Calculated properties

fcc caesium by r2SCAN -> mean atomic volume 124 Å³ per atom; vs observed: Cs (Im-3m): volume 111.66 Å³/atom (78 K, diffraction)
paraelectric antimony sulphoiodide, structure relaxed with r2SCAN+rVV10 by DD-RSH-CAM with spin-orbit coupling -> calculated minimum vertical gap between the valence and conduction bands 2.29 eV; vs observed: smallest direct gap 1.88 eV (paraelectric, along c, 298 K, E parallel to c, absorption edge)
monoclinic bismuth manganese trioxide in C2/c by LDA -> unit cell dimension a 9.355 Å, unit-cell edge length b 5.372 Å, unit cell dimension c 9.499 Å, ∠(a, c) 108.12 degrees; vs observed: a = 9.552, b = 5.627, c = 9.878 Å (single crystal, 300 K, single-crystal X-ray diffraction, on the paper's own axes)
caesium hexafluorohafnate in P-3m1 by PBE0 -> mean atomic volume 21 Å³ per atom; vs observed: volume 19.65 Å³/atom (diffraction)
rocksalt hafnium(III) nitride in Fm-3m by LDA -> unit cell dimension a 4.468 Å; vs observed: a = 4.52 Å (experimental value quoted from Structure Reports)
PrNi5 in P6/mmm by PBEsol -> unit cell dimension a 4.909 Å, unit cell dimension c 3.907 Å; vs observed: a = 4.94, c = 3.97 Å (D2d)
Ba2YGaTe5 in Cmc21 by r2SCAN -> mean atomic volume 36 Å³ per atom; vs observed: volume 34.73 Å³/atom (153 K, diffraction)
wurtzite cadmium monosulfide by r2SCAN+D3 (remark: without LO-TO splitting) -> highest phonon wavenumber at q = 0 (without LO–TO splitting) 301 cm-1; vs observed: CdS (F-43m): highest zone-centre phonon 246 cm⁻¹ (film, 4.1 nm, 100 K, in situ resonant Raman)